Calculations on BaTeO3 (space group R3m) with HSE06 yield a calculated min. direct gap of 2.58 eV, a density ρ of 5.46 g cm⁻³ and an energy above the convex hull of competing phases of 109 meV atom⁻¹. When BaTeO3 (P21/m) is measured, the smallest direct gap is 3.8 eV (powder, diffuse reflectance).
Calculations on LuBaTe2 (space group R-3m) with r2SCAN+rVV10, for the best-conducting or the mean polarisation yield a lowest plasmon energy for the most conductive or the average polarisation of 11.64 eV.
With r2SCAN+rVV10, we obtain for RhK2C6Sb2 (space group P-3m1) a V/N of 18.0 A^3/atom.
With PBEsol, we obtain for MgPdCuBe (space group P4/nmm) a formation energy from the elements of -0.35 eV atom⁻¹.
Calculations on Cu3KS2 (space group C2/m) with DD-r2SCANH with spin-orbit coupling yield a calculated energy gap of 1.69 eV. When it is measured, the band gap is 1.46 eV (powder, UV-vis absorption).
Calculations on NbOCl2 (space group C2) (gap: G0W0, wavelength: 589, thickness: 500) with r2SCAN+rVV10 yield a calculated Kane energy E_P of the lowest direct interband transition of 0.00 eV.
Calculations on Pd2IrLi3 (space group P-6m2) with PBEsol yield a bulk resistivity at room temperature of 5.3 μΩ·cm.
Calculations on TlCsI2 (space group P4/mmm) with r2SCAN+rVV10 yield a formation energy from the elements of -1.24 eV atom⁻¹.
With r2SCAN+D4, we obtain for TeSe2 (space group C2) a formation energy from the elements of -0.01 eV atom⁻¹.
With PBEsol, we obtain for LaRh (space group Pnma) a calculated energy gap of 0.00 eV.
With HSE06, we obtain for Nb3CsO8 (space group Cmcm) a calculated min. direct gap of 4.30 eV.
With r²SCAN, we obtain for RhO2H (space group Pmn21) a low-frequency dielectric constant of 12.5.
With r2SCAN+rVV10, we obtain for Ti2Sn (space group P63/mmc) a V/N of 18.0 A^3/atom. When Ti2Sn (P63/mmc) is measured, the volume is 17.81 Å³/atom (diffraction).
Calculations on BaN3Cl (space group P21/m) (gap: HSE06, wavelength: 589, thickness: 500) with an independent-particle absorption spectrum (r2SCAN+rVV10, shifted to HSE06's gap) yield a calculated absorption onset offset E_onset − E_g of 0.20 eV, a polarization anisotropy of the absorption onset of 0.47 eV, an α(589 nm) of 0.00 per μm, a photovoltaic efficiency limit for an absorber thickness of 500 nm of 0.0 %, a refractive index at a wavelength of 589 nm of 1.91 and a birefringence at a wavelength of 589 nm of 0.598.
Calculations on ZnBaGe (space group P63/mmc) with PBEsol yield a direction-averaged CLTE (PBEsol, full QHA, T = 300 K) of 16.2 ppm/K and a proportion of the expansion from γ > 0 modes offset by γ < 0 modes at 300 K in PBEsol of 3 %.
With r²SCAN, we obtain for Pd2MgLi3Si2 (space group R3m) a minimum plasma energy over polarizations of 6.89 eV, a solar-weighted absorptance of a planar surface of 24 %, a plasmonic quality factor −ε_1/ε_2 at 633 nm of 4.26, a reflectivity R(λ = 633 nm) of 87 % and a T_vis (daylight, 10 nm thick film) of 78 %.
Calculations on Ta9O25P (space group P4/n) with r²SCAN (remark: without LO-TO splitting) yield an ω_max(Γ) of 1110 cm^-1.
Calculations on AgMoO6As (space group P212121) with r2SCAN with independent particles and HSE06's gap yield an independent-particle electronic dielectric constant of 4.32, an Abbe number of 16.3, a polarization anisotropy of the absorption onset of 0.03 eV and an α(589 nm) of 0.00 per μm.
Calculations on K2Pt(CN)4 (space group P21/c) with HSE06 yield a low-frequency dielectric constant of 4.7.
With r2SCAN+rVV10, we obtain for Sr2CaSi3P6 (space group I-42d) a density ρ of 3.02 g cm⁻³, an energy above the convex hull of competing phases of 27 meV atom⁻¹ and a cohesive energy of 4.31 eV atom⁻¹.
Calculations on Hg4BClF3 (space group P1) with r2SCAN+rVV10 yield a density ρ of 8.03 g cm⁻³, a cohesive energy of 2.93 eV atom⁻¹ and a total density of states (TDOS) at E_F of 0.084 per eV per atom.
With r²SCAN, we obtain for TcTi3H4 (space group P4/mmm) a formation energy from the elements of -0.54 eV atom⁻¹.
Calculations on SnRu4B2 (space group I4/mcm) with r²SCAN yield a net spin moment of 0.00 μB/atom.
With r²SCAN, we obtain for AlAgCs2As2 (space group Ibam) a net spin moment of 0.00 μB/atom.
With HSE06, we obtain for RbNaSiO3 (space group P21) a calculated min. direct gap of 5.79 eV.
With r²SCAN, we obtain for Hg9Ag2Sb4I8 (space group P-4) a net spin moment of 0.00 μB/atom.
With crystal optics for second-harmonic generation (r2SCAN's bands, shifted to HSE06's gap), we obtain for LiTeF5 (space group I4) (wavelength: 532) a birefringence at a wavelength of 532 nm of 0.076 and a short-wavelength phase-matching cutoff of 228 nm.
With r2SCAN+rVV10, we obtain for Pt4SbTe3 (space group Pm) a largest principal plasma frequency of 6.44 eV and an in-plane averaged ω_p of 5.79 eV.
With r2SCAN+rVV10, we obtain for LiNa2ICl4 (space group C2/m) a V/N of 23.4 A^3/atom.
Calculations on Ag2PdLi2 (space group R-3m) with r²SCAN yield a 300 K resistivity of 8-nm-wide square nanowires calculated with the r²SCAN functional of 7.1 μΩ·cm.
With r2SCAN+rVV10, we obtain for Mg2CuSbS4 (space group R3m) a density ρ of 3.96 g cm⁻³, an energy above the convex hull of competing phases of 90 meV atom⁻¹ and a cohesive energy of 3.78 eV atom⁻¹.
Calculations on Li2SrSiO4 (space group P3121) with r²SCAN yield a highest piezoelectric coupling k² for thickness-longitudinal vibration of 0.3 %, a maximum longitudinal piezoelectric strain coefficient of 1.7 pC/N, a maximum longitudinal piezoelectric stress coefficient of 0.19 C/m², a maximum effective transverse piezoelectric coefficient e31,f of 0.26 C/m², a piezoelectric voltage coefficient g_33 along the direction of its maximum of 24.0 mV m/N and a largest ratio of the squared effective piezoelectric coefficient e31,f to the absolute permittivity of 1.0 GPa.